We ran DFT-r2SCAN on TmScTeS2 (C2/m) and found that its cell volume per atom is 27.0 Å^3/atom. We ran r2SCAN+U+rVV10 on VReBr6 (P-31m) and found that its formation energy is -0.73 eV atom⁻¹. We ran r2SCAN+rVV10 on Tl2Hg3S4 (C2/c) and found that its B0 is 28 GPa. We ran r2SCAN+U on Mn2F7 (P-1) and found that its net spin moment is 0.78 μB/atom. When Mg4Co2GeO8 (I4/mmm) is calculated with DFT-HSE06, the formation energy is -2.26 eV atom⁻¹. When AgHg2O2F (C2/m) is calculated with DFT-HSE06, the computed E_gap is 1.36 eV. When Li4(PO4)F (P21) is calculated with DFT-HSE06, the computed minimum vertical gap between the valence and conduction bands is 8.27 eV. When Sr2PbO4 (Pbam) is calculated with DFT-HSE06, the computed E_gap is 2.62 eV. In the lab, it shows a band gap of 1.75 eV (orthorhombic Pbam, powder, 300 K, UV-Vis diffuse reflectance). When Cr2Ga3 (P4/m) is calculated with DFT-r2SCAN, the net spin moment is 0.00 μB/atom. When NaNiO2 (C2/c) is calculated with r2SCAN+U, the computed minimum vertical gap between the valence and conduction bands is 0.60 eV. We ran DFT-r2SCAN on PtBe2 (I4/mmm) and found that its net spin moment is 0.00 μB/atom. When BaLu2NiO5 (Immm) is calculated with DFT-r2SCAN, the largest atomic magnetic moment is 1.53 Bohr magnetons, the spontaneous magnetization is 0.00 T and the ferromagnetic stabilization energy relative to the lowest competing magnetic order is -91 meV per magnetic atom. We ran HSEsol on InSn2Br5 (I4/mcm) and found that its net spin moment is 0.00 μB/atom. When LiFe2SbO6 (Pmn21) is calculated with DFT-r2SCAN, the cell volume per atom is 10.7 Å^3/atom. We ran DFT-PBE on DyTiGe (P4/nmm) (remark: 4f moments left out) and found that its net spin moment is 0.07 μB/atom. When LiNbO3-type PbZnO3 is calculated with r2SCANh, the net spin moment is 0.00 μB/atom. We ran DFT-r2SCAN on cubic KAlO2 and found that its density ρ is 2.56 g/cm^3, its energy relative to competing phases is 79 meV per atom and its cohesive energy (E_coh) is 5.26 eV atom⁻¹. We ran DFT-PBE on NaYZnF6 (R3) and found that its formation energy is -3.17 eV atom⁻¹. We ran DFT-r2SCAN on Fe2Co2H (I4/mmm) and found that its computed E_gap is 0.00 eV. When Ba3Ag2O5 (Immm) is calculated with DFT-r2SCAN, the mass of O2 liberated in step 1 per unit mass of starting material is 1.1 %. When HfReC2 (P63/mmc) is calculated with DFT-PBE, the B0 is 304 GPa. We ran r2SCANh on BaHgO2 (P-31m) and found that its net spin moment is 0.00 μB/atom. When Li3InCl6 (Fmmm) is calculated with DFT-r2SCAN, the cell volume per atom is 21.2 Å^3/atom. When CsRbSe (Pnma) is calculated with r2SCAN+rVV10, the cell volume per atom is 40.1 Å^3/atom.